crystal; space group; case; experiment; theory; remark; theoretical band gap E_g [eV]
Sn₉Si₂C; P3m1; under uniaxial strain of -2.4% in the [1-100] direction, other dimensions fixed; -; DFT (r2SCAN); -; 0.00
WMoN₂; P-6m2; lattice fixed to that of NbMoN₂; -; hybrid DFT (HSE06); -; 0.00
Sn₆Se₅Te; P-3m1; lattice fixed to that of Pb₆Se₅Te; -; HSE03; -; 0.00
Na₂MnSnSe₄; I-4; ε_[001] = +1.2%, uniaxial; -; DFT (PBEsol); -; 0.81
LiCu₃; Pm-3m; -; -; HSE12s; -; 0.00
ScTaO₄ (scandium orthotantalate); P2₁; [100], [010] shear strain component = +4.5%; -; GW (G0W0 from PBE); -; 4.61
Mn₃Pt₂Fe₃; R-3m; external pressure of 3 GPa; -; DFT (PBEsol); not the ground state; 0.00
La₂PdPtGe₂N₂; P-4m2; under uniaxial strain of +1.6% in the [110] direction, other dimensions fixed; -; TM; -; 0.00
α-ThSi2-type LaSi2; I41/amd; -; band gap 0 eV (a metal, no gap); DFT (LDA); -; 0.00
Sr₂STe; P4/nmm; -; -; hybrid DFT (HSE06); -; 2.79
Mg4LaZn; Pmma; -; -; hybrid DFT (HSE06); -; 0.00
O; P42/mnm; at 1.5 GPa; -; HSE06+D3; -; 3.53
AuPd₂AgSn₂; P3m1; lattice fixed to that of AuPd₂NiSn₂; -; hybrid DFT (HSE06); -; 0.00
Cu₃Se₂; R32; +3.6% equibiaxial strain in (0001), other strain components zero; -; HSE12s; -; 0.00
AgFeSnSe₄; Imma; -; -; hybrid DFT (HSE06); doubtful; 0.47
C₃H₃BrN₂O₃; P2₁/m; -; -; HSE06+D3; -; 4.31
NbW₂S₃Te₂Se; Cm; -; -; HSE06+D3(BJ); -; 0.00
PbGe₄SiN₈; I-4; ε_[001] = +1.6%, uniaxial; -; TASK; -; 2.07
NOClF₄; I4cm; external pressure of 2 GPa; -; r²SCAN50; -; 7.71
Hf₃Ge₂; P4/mbm; external pressure of 10 GPa; Hf3Ge2 (P4/mbm) at ambient pressure: band gap 0 eV (metallic, no gap); DFT (LDA); -; 0.00
PbSe₂ (lead diselenide); Pbcn; -; -; LMBJ; -; 0.68
rhombohedral aluminium carbide; -; -; band gap 2.0 eV (approximate value); SOGGA; -; 1.15
TiTa₂NiAl₈; Pmm2; -; -; GAM; -; 0.00
XeF₄ (xenon(IV) fluoride); I4/m; external pressure of 4 GPa; -; DD-r²SCANH; -; 6.98